{"compound": "MgPbPF", "space_group": "P4/nmm", "method": "GLLB-SC", "calculated band gap [eV]": 1.62}
{"compound": "Sn2SrSb2", "space_group": "R-3m", "method": "DFT-HSE06", "calculated band gap [eV]": 0.00}
{"compound": "InAuPdZr", "space_group": "F-43m", "system": "+2% isotropic strain within the (111) plane", "method": "DFT (LDA)", "calculated band gap [eV]": 0.00}
{"compound": "Mg6Cd2S5Te3", "space_group": "P3m1", "method": "DFT-PBEsol", "calculated band gap [eV]": 0.50}
{"compound": "TiHfSr3O7", "space_group": "I4mm", "system": "+0.75% isotropic strain within the (110) plane", "method": "DFT-PBEsol", "calculated band gap [eV]": 1.85}
{"compound": "BiSbP2Te6", "space_group": "Cm", "system": "-4.5% isotropic strain within the (100) plane", "method": "HSE06+D3(BJ)", "remark": "doubtful", "calculated band gap [eV]": 0.22}
{"compound": "Cs2RbAgF6", "space_group": "Fm-3m", "method": "DFT-HSE06", "remark": "doubtful: a missing or small moment may come from starting with too little spin, or none", "calculated band gap [eV]": 0.00}
{"compound": "Hg2PbSeTe2", "space_group": "P3m1", "method": "DFT (LDA)", "calculated band gap [eV]": 0.00}
{"compound": "GaInS3", "space_group": "Cmc21", "system": "+1% [001] uniaxial strain", "measured": "unstrained GaInS3 (P61): band gap = 2.73 eV (imaging spectroscopic ellipsometry)", "method": "GLLB-SC", "calculated band gap [eV]": 3.12}
{"compound": "AlVCo", "space_group": "I4mm", "method": "DFT-r2SCAN", "calculated band gap [eV]": 0.00}
{"compound": "Ti2MgCaO6", "space_group": "Pmn21", "method": "B1WC", "calculated band gap [eV]": 3.89}
{"compound": "InAuSb", "space_group": "I4mm", "method": "MS-B86bl", "calculated band gap [eV]": 0.00}
{"compound": "ordered W0.5Mo0.5Se2", "space_group": "Pm", "measured": "W0.5Mo0.5Se2 (monolayer, P63/mmc): optical gap = 1.65 eV (monolayer, 12 K, photoluminescence)", "method": "HSE06+D3", "calculated band gap [eV]": 1.51}
{"compound": "Al5CoPt4", "space_group": "P4/mmm", "system": "+1.5% shear, axes [001] and [100]", "method": "DFT-HSE06", "calculated band gap [eV]": 0.00}
{"compound": "CoSi2", "space_group": "Pnnm", "method": "DFT-HSE06", "calculated band gap [eV]": 0.00}
{"compound": "ordered Hf0.75Zr0.25S2", "space_group": "R-3m", "system": "+2.4% [1-100] uniaxial strain", "method": "SCAN0", "remark": "doubtful: the step to a band edge, which was taken from another method's bands, may not hold here", "calculated band gap [eV]": 2.69}
{"compound": "AlCu6Pt", "space_group": "P-6m2", "method": "WC", "calculated band gap [eV]": 0.00}
{"compound": "WMoHfN3", "space_group": "Imm2", "system": "under 7.5 GPa", "method": "SOGGA", "calculated band gap [eV]": 0.00}
{"compound": "C2F4", "space_group": "P21/c", "system": "under 2 GPa", "method": "revTPSS", "calculated band gap [eV]": 5.43}
{"compound": "NbMnC", "space_group": "P-62m", "system": "on the lattice of HfMnC", "method": "DFT-HSE06", "calculated band gap [eV]": 0.00}
{"compound": "GaLiNa2F6", "space_group": "Fm-3m", "method": "DFT-HSE06", "calculated band gap [eV]": 8.27}
{"compound": "Y4SiO8", "space_group": "C2/m", "method": "DFT (LDA)", "calculated band gap [eV]": 3.37}
{"compound": "MoVNb2", "space_group": "P4/mmm", "method": "DFT-HSE06", "calculated band gap [eV]": 0.00}
{"compound": "AlIn5P5As", "space_group": "P3m1", "method": "RS-DDH", "calculated band gap [eV]": 1.07}
{"compound": "CoNiGa2", "space_group": "Pm", "method": "DFT-PBEsol", "calculated band gap [eV]": 0.00}
{"compound": "SnSiGe2", "space_group": "Amm2", "method": "M06-SX", "calculated band gap [eV]": 0.52}
{"compound": "Al3Co2RhHf3", "space_group": "P-62m", "method": "DFT-HSE06", "remark": "doubtful: it relaxed to a cell whose proportions differ from the given one's by over 8%", "calculated band gap [eV]": 0.00}
{"compound": "LiNbO2", "space_group": "P63/mmc", "system": "-3.6% uniaxial strain along [11-20], other dimensions held", "method": "TASK", "calculated band gap [eV]": 1.85}
{"compound": "Sn2HfSSe5", "space_group": "P3m1", "method": "B3PW91", "calculated band gap [eV]": 1.65}
{"compound": "Y3Pd2Al7", "space_group": "R-3m", "method": "DFT-HSE06", "calculated band gap [eV]": 0.00}
{"compound": "NbS", "space_group": "P63/mmc", "system": "started as wurtzite", "method": "rSCAN", "calculated band gap [eV]": 0.00}
{"compound": "Nb2Re2Se5Te3", "space_group": "P3m1", "method": "rev-vdW-DF2", "calculated band gap [eV]": 0.00}